First-principles data

- Ba₃FeBi₂O₉ (P3̄m1, trigonal), neutral O vacancy (V_O) (next to 1 Fe), 30 atoms/cell: r²SCAN density of states within about 0.4 eV of the Fermi level 0.064 states/eV per atom, spin polarisation near the Fermi level 21.05 %, net spin moment of the cell 8 μB, largest spin moment on one atom 3.737 μB
- BaAg₂GeSe₄ (I222, orthorhombic): HSE06 computed widest gap near the Fermi level 1.020 eV, computed gap between filled and empty levels 1.020 eV [observed: band gap = 1.57 eV (298 K, diffuse reflectance)]
- BaMg2P2 (I4/mmm), neutral Mg-on-P antisite, 45-atom cell: r²SCAN computed widest gap near the Fermi level 0.877 eV, computed gap between filled and empty levels 0.000 eV
- LaYTl₂S₄ (P2/m, monoclinic), neutral La on the Tl site (La_Tl) (site 1 of 2), 32 atoms/cell: r²SCAN (remark: doubtful: the moment doesn't fit the electron count, so bands are partly filled on this k-mesh) net spin moment of the cell 1.168 μB, largest spin moment on one atom 0.315 μB